4H-GaSe, -1.2% axial strain in the [1-100] direction
functional: r2SCAN+D3(BJ)
volume: 24.3 Å³ per atom
expt.: unstrained GaSe (P63mc): volume 24.41 Å³/atom (diffraction)

MoAl5 (P321, #150)
functional: HSE12s
volume: 15.1 Å³ per atom
expt.: volume 15.45 Å³/atom (diffraction)

ordered Mg0.5Cd0.5S (P3m1, #156), under biaxial strain of +2% in the (10-10) plane
functional: PET-OMAD-S (machine-learned potential)
volume: 24.0 Å³ per atom

GeO (Cmce, #64)
functional: rev-vdW-DF2
volume: 15.1 Å³ per atom